| Crystal | Symmetry | System | Method | Result | measured |
|---|---|---|---|---|---|
| TaNbN2 | P-6m2 | - | GGA-PBE | E_form -1.2 eV/atom | - |
| MoW₃S₈ | #25 | Se_S center (site 1 of 4), substitution level 1/16 | GFN1-xTB (tight binding) | computed widest band gap in the vicinity of the Fermi level 1.530 eV; computed E_gap (HOMO-LUMO) 1.530 eV | Mo0.25W0.75S2 (alloy, P63/mmc): optical gap 1.9 eV (1 layer, reflectance contrast at room temperature) |